- tetragonal intermetallic WPt<sub>5</sub> (space group P4/mmm), at 15 GPa: DFT (PBEsol) volume 14.4 Å³/atom
- tetragonal rhodium gallium phosphide Rh<sub>5</sub>GaP (space group P4/mmm): HSEsol lowest optical phonon at the zone centre (negative if imaginary) 108.9 cm⁻¹
- tetragonal silver copper aluminum sulfide AgCuAl<sub>2</sub>S<sub>4</sub> (space group I-42m), at 5 GPa: hybrid DFT (HSE06) mean electron effective mass 0.26 m_e
- orthorhombic intermetallic TaNbW<sub>6</sub> (space group Amm2): PET-OMAD-S (machine-learned potential) transverse speed of sound in a polycrystal 2.367 km/s, elastic Debye temperature 313.0 K
- triclinic C<sub>4</sub>H<sub>4</sub>N<sub>2</sub>O<sub>3</sub> (space group P-1), at 1.5 GPa: MGGAC theoretical smallest direct gap 3.161 eV
- La4SbS7 (space group P-4m2): DFT (PBEsol) density of states within about 0.4 eV of the Fermi level 0.214 states/eV per atom
- LuZnSn2 (space group P4/nmm): DFT (PBEsol) bulk modulus 72 GPa
- rhombohedral LaLuAsBi (space group R3m), +3% biaxial strain in the (0001) plane: DFT (r2SCAN) strain normal to the (0001) plane -2.710 %
- triclinic tantalum tungsten arsenide Ta<sub>3</sub>WAs<sub>4</sub> (space group P-1): TM density of states within about 0.4 eV of the Fermi level 0.409 states/eV per atom
- rhombohedral intermetallic Sc<sub>4</sub>RuPd<sub>2</sub>Zn (space group R-3m): DFT (PBEsol) (remark: without LO-TO splitting) highest zone-center phonon frequency 255 cm-1
- Ru2CuAl6 (space group C2/c), -1% uniaxial strain along [010]: hybrid DFT (HSE06) theoretical band gap 0.00 eV
- rhombohedral SnGe<sub>3</sub>Pb<sub>10</sub> (space group R3m): BLYP density of states within about 0.4 eV of the Fermi level 0.287 states/eV per atom
- tetragonal zirconium nickel zinc silicide ZrNiZnSi<sub>2</sub> (space group I-4m2): DFT (r2SCAN) formation energy -0.56 eV/atom
- C3S8 (space group P-1), at 2 GPa: rVV10 lowest optical phonon at the zone centre (negative if imaginary) 47.83 cm⁻¹
- hexagonal manganese ruthenium phosphide MnRuP (space group P-62m): hybrid DFT (HSE06) (remark: not the ground state) density of states within about 0.2 eV of the Fermi level 0.132 states/eV per atom, spin polarisation near the Fermi level -36.58 %, largest spin moment on one atom 4.129 μB
- Rh (space group Fm-3m): hybrid DFT (HSE06) volume 13.5 Å³/atom; vs experiment: volume = 13.75 Å³/atom (diffraction)
- rhombohedral intermetallic BaCa<sub>3</sub>Rh<sub>6</sub>Cu<sub>2</sub> (space group R3m), -3.6% uniaxial strain along [0001], other dimensions held: hybrid DFT (HSE06) theoretical band gap 0.00 eV
- Zn4GeSb3 (space group Pm-3m), on the lattice of Au4GeSb3: DFT (PBEsol) bulk modulus 53 GPa
- orthorhombic Al<sub>2</sub>NP (space group Pmma): HSE06+D3 theoretical band gap 1.10 eV
- tetragonal silver scandium gallium sulfide Ag<sub>2</sub>ScGaS<sub>4</sub> (space group I-42m): DFT (PBEsol) bulk modulus 70 GPa
- LN-type ZnTiO<sub>3</sub>: DFT (PBEsol) lattice constant a 5.078 Å, lattice constant c 13.73 Å, density 5.239 g/cm³, mean distance to the nearest neighbour 1.892 Å; vs experiment: a = 5.095, c = 13.718 Å (LiNbO3 type); ZnTiO3 (R-3): density = 5.16 g/cm³
- triclinic zinc chromium sulfide Zn<sub>2</sub>CrS<sub>4</sub> (space group P1): BEEF-vdW (remark: not the ground state) net magnetic moment 0.14 μB/atom
- orthorhombic intermetallic NiSn<sub>2</sub> (space group Fmmm): SevenNet-0 (machine-learned potential) volume 19.1 Å³/atom
- C8H18N2Te4 (space group C2/m), +0.75% biaxial strain in the (100) plane: r2SCAN+D3(BJ) longest distance from H to its first shell of neighbours 1.096 Å